First-principles data

In5KSe8 (C2/m) / r2SCAN+rVV10 / energy above hull 0.0 meV/atom / cohesive energy 3.36 eV/atom / density 5.46 g/cm³
Ca8Y (I4/mmm) / r²SCAN / energy of formation 0.05 eV per atom
F2Mg5O8Si2 (P21/c) / GW (G0W0 from r2SCAN) / computed least direct gap 8.91 eV / quasiparticle weight at valence top 0.82 / quasiparticle weight at conduction bottom 0.87
VWRh6 (P-6m2) / r²SCAN / colour CIELAB (L*) 87 / colour CIELAB (a*) -1 / colour CIELAB (b*) -1 / colour CIELAB (C*) 1
β-hafnium molybdate (C2/c) / r²SCAN / bulk modulus 107 GPa
Rb2O2 (rubidium peroxide) (Immm) / HSE06 / computed least direct gap 3.47 eV / computed band gap with spin-orbit coupling 3.39 eV
AsAuTe (Cm) / r2SCAN+rVV10 / electrons per atom (filled shells, Au 5d) 9.5 / band centre from the Fermi level (filled shells, Au 5d) -4.84 eV / electrons per atom (filled shells, As 4s) 1.8 / band centre from the Fermi level (filled shells, As 4s) -10.81 eV / electrons per atom (filled shells, As 4p) 3.4 / band centre from the Fermi level (filled shells, As 4p) -3.40 eV
AlGa2Sr2 (C2/m) / r²SCAN (remark: metallic, and in good metals electrons carry most of the heat) / bulk over shear modulus 1.43 / longitudinal sound speed 4.33 km/s / transverse sound speed 2.61 km/s / mean sound speed 2.88 km/s / Debye temperature 281 K / minimum lattice thermal conductivity 0.57 W/(m K)
Sn2Te3 (Pnma) / HSE06 / computed band gap with spin-orbit coupling 0.00 eV
C20H19F (P-1) / r2SCAN+rVV10 / volume 8.5 Å³ per atom [measured: volume 9.25 Å³/atom (296 K, diffraction)]
AlCl5Cu (C2/c) / r2SCAN+rVV10 / electron density of states mass 6.8 m_e / effective density of conduction states at 300 K 4.5e+20 per cm³ / distance to the next conduction band of its spin 0.00 eV / hole mass 3.7 m_e / hole density of states mass 4.4 m_e / effective density of valence states at 300 K 2.3e+20 per cm³
C15 Al2Tm / r²SCAN / mean Bader basin volume (Tm) 17.3 Å³ / mean Bader basin volume (Al) 20.5 Å³
ZnAs (zinc monoarsenide) (Imm2) / r²SCAN / energy of formation -0.13 eV per atom
Al4Au3Ba2Ge (P-4m2) / r²SCAN / width of hyperbolic range 0.00 eV / mean interband ε2 from 800 to 2500 nm 41
MnNb6W (I4/mmm) / r²SCAN / field gradient Vzz (W) -18.6 ×10²¹ V/m² / field gradient's asymmetry (W) 0.02
Ga2NbPt8 (C2/m) / r²SCAN / states at the Fermi level per eV per atom of its element (Nb 4d) 0.73 / states at the Fermi level per eV per atom of its element (Pt 5d) 0.70 / states at the Fermi level per eV per atom of its element (Ga 4s) 0.091 / states at the Fermi level per eV per atom of its element (Ga 4p) 0.26
Fe3Ni8 (C2/m) / r²SCAN / bulk modulus 208 GPa
N2YZr (P4/mmm) / r²SCAN / volume 13.2 Å³ per atom
Al3Ir2La2 (C2/m) / r²SCAN / mean Bader charge (La) 1.36 e / mean Bader charge (Ir) -3.38 e / mean Bader charge (Al) 1.35 e
Cu3F6Na (Cmmm) / r2SCAN+U / volume 12.3 Å³ per atom
CoMn3O8 (R-3m) / r2SCAN+U / quadrupole coupling size (Mn) 22.0 MHz / highest NQR line (Mn) 6.59 MHz
Ag2Au6Mn (C2/m) / r²SCAN / energy of formation -0.14 eV per atom
Ba2GdTaO6 (Fm-3m) / r²SCAN / highest NQR line (O) 0.209 MHz
Y6SbP3Se2 (C2/m) / r²SCAN / resistivity times mean free path along worst axis 27.7 ×10⁻¹⁶ Ω m²
WO3 (tungstic oxide) (P-421m) / r²SCAN / electron mass (in the ab plane) 0.26 m_e [measured: WO3 (P21/c): electron mass 0.9 m_e (298 K, approximate value)]
GaIrPdSnSr (P4/nmm) / r²SCAN / quadrupole coupling size (Pd) 131 MHz / highest NQR line (Pd) 39.2 MHz / field gradient Vzz (Ga) -6.81 ×10²¹ V/m² / field gradient's asymmetry (Ga) 0.00 / quadrupole coupling size (Ga) 28.2 MHz / highest NQR line (Ga) 14.1 MHz
Cr2SiO4 (chromium(II) orthosilicate) (Fddd) / r2SCAN+U / hole mass (along c) 3.2 m_e / hole mass (along b) 4.3 m_e / hole mass (along a) 42 m_e
Zn2AlSb(OH)12 (P-3) / r2SCAN+rVV10 / hole mass (in the ab plane) 1.7 m_e
Li3SbSe3 (R3c) / r²SCAN / mean Bader basin volume (Li) 4.0 Å³ / mean Bader basin volume (Sb) 28.4 Å³ / mean Bader basin volume (Se) 40.2 Å³
LuScN2 (R-3m) / HSE06 / computed least direct gap 1.73 eV / computed band gap with spin-orbit coupling 0.80 eV
YTiIr2Ga (I-4m2) / r²SCAN / states at Fermi level with spin-orbit coupling 0.59 per eV per atom
sarcopside-type cobalt orthophosphate / r2SCAN+U / mean Bader basin volume (Co) 9.8 Å³ / mean Bader basin volume (P) 2.8 Å³ / mean Bader basin volume (O) 13.8 Å³